Computed values

PET-OMat-S (machine-learned potential) predicts that InAl3N4 [Pm] (+3% biaxial strain in the (001) plane) has a cell volume per atom of 12.3 Å3/atom.
In experiments on LaFeO3 (Pnma) at ambient pressure, the volume is 12.10 Å³/atom (50 K, diffraction). SCAN predicts that cubic LaFeO3 [Pm-3m] (at 2 GPa) (remark: doubtful) has a cell volume per atom of 11.6 Å3/atom.
Experiment gives ScN (Fm-3m) a volume of 10.94 Å³/atom (diffraction). GGA-PBE predicts that rock-salt ScN [Fm-3m] has a cell volume per atom of 11.5 Å3/atom.
In the lab, unstrained CsSn2Cl5 (I4/mcm) shows a volume of 30.91 Å³/atom (diffraction). PET-OMat-S (machine-learned potential) gives CsSn₂Cl₅ [I4/mcm] (+1% (001) biaxial strain) a cell volume per atom of 33.5 Å3/atom.
Experiment gives FeP (Pnma) a volume of 11.80 Å³/atom (diffraction). GGA-PBEsol predicts that MnP-type FeP [Pnma] has a cell volume per atom of 11.1 Å3/atom.
GGA-PBEsol predicts that PbCaRuO4 [I4mm] has a cell volume per atom of 13.0 Å3/atom.
Measurements on K2TeCl6 (Fm-3m) find a volume of 28.96 Å³/atom (diffraction). GGA-PBEsol gives cubic potassium hexachlorotellurate(IV) a cell volume per atom of 28.4 Å3/atom.
Measurements on unstrained ZnTe (F-43m) find a volume of 28.22 Å³/atom (diffraction). MACE-MPA-0 (machine-learned potential) gives ZnTe [F-43m] (+1.5% biaxial strain in the (001) plane) a cell volume per atom of 30.2 Å3/atom.
In experiments on Sr2NiWO6 (I4/m), the volume is 12.22 Å³/atom (diffraction). GGA-PBE gives strontium nickel tungstate [I4/m] (remark: not the ground state) a cell volume per atom of 12.5 Å3/atom.
Experimentally, Si3N4 (P63/m) has a volume of 10.40 Å³/atom (295 K, diffraction). GFN1-xTB (tight binding) predicts that β-trisilicon tetranitride (initial structure: P63) has a cell volume per atom of 11.3 Å3/atom.
rev-vdW-DF2 gives SnWS₃Se [P3m1] a cell volume per atom of 21.3 Å3/atom.
EAM (force field) predicts that ordered W₀.₅Mo₀.₅ [Ama2] has a cell volume per atom of 16.6 Å3/atom.
PET-OMat-S+D3(BJ) (machine-learned potential) predicts that KNaNiF4 [Fmm2] (+1% biaxial strain in the (110) plane) has a cell volume per atom of 14.3 Å3/atom.
PBE+D3(BJ) predicts that ordered InSe₀.₅S₀.₅ [R3m] has a cell volume per atom of 27.5 Å3/atom.
r²SCAN gives ordered YIn₀.₅Al₀.₅N₂ [P2/m] a cell volume per atom of 12.6 Å3/atom.
MACE-MPA-0 (machine-learned potential) gives HfV4N5 [Immm] a cell volume per atom of 9.4 Å3/atom.
GGA-PBEsol predicts that SnSi2 [Imma] has a cell volume per atom of 24.0 Å3/atom.
PET-MAD-S 1.6 (machine-learned potential) predicts that CsGeFI₂ [Pm] has a cell volume per atom of 39.7 Å3/atom.
As measured, unstrained NiCrO4 (Cmcm) has a volume of 11.57 Å³/atom (diffraction). MACE-MPA-0 (machine-learned potential) predicts that NiCrO4 [Cmcm] (-0.8% biaxial strain in the (001) plane) has a cell volume per atom of 12.2 Å3/atom.
GGA-PBE gives ordered Mg₀.₂₅Zn₀.₇₅O [I4̄2m] (-0.75% (001) biaxial strain) a cell volume per atom of 12.3 Å3/atom.
GGA-PBE predicts that TaWC₂ [Pmm2] (+2% (001) biaxial strain) has a cell volume per atom of 11.4 Å3/atom.
GGA-PBEsol gives Zn₃SSeTe [P3m1] a cell volume per atom of 23.0 Å3/atom.
PBE+D3(BJ) predicts that Ga₂NP [P6̄m2] (remark: doubtful: it relaxed to a cell whose proportions differ from the given one's by over 8%) has a cell volume per atom of 16.8 Å3/atom.
MACE-MPA-0 (machine-learned potential) predicts that CuCdSn₂O₆ [R3] has a cell volume per atom of 12.6 Å3/atom.
GGA-PBE gives lithium orthotitanate [Cmcm] (-1% uniaxial deformation along [001]) a cell volume per atom of 10.1 Å3/atom.
In the lab, unstrained TiH2 (I4/mmm) shows a volume of 7.25 Å³/atom (diffraction). PET-OMat-S (machine-learned potential) gives epsilon-titanium(II) hydride [I4/mmm] (+0.5% (110) biaxial strain) a cell volume per atom of 7.2 Å3/atom.
DFT-LDA gives TiTa₃Co₈ [P3m1] (+1.5% uniaxial deformation along [0001]) a cell volume per atom of 11.9 Å3/atom.
PET-OMat-S+D3(BJ) (machine-learned potential) gives In₄BP₃Sb₂ [Cm] a cell volume per atom of 25.1 Å3/atom.
GGA-PBEsol gives LaLuAl₂O₆ [I4̄2m] a cell volume per atom of 10.3 Å3/atom.
revPBE predicts that ordered W₀.₁₂₅Mo₀.₈₇₅N [Cm] has a cell volume per atom of 10.3 Å3/atom.
PET-OMat-S (machine-learned potential) gives ordered Zr₀.₅Ti₀.₅N [P6̄m2] a cell volume per atom of 10.9 Å3/atom.
GGA-PBEsol predicts that Fe₇Pt₈Ni [Cmmm] has a cell volume per atom of 13.3 Å3/atom.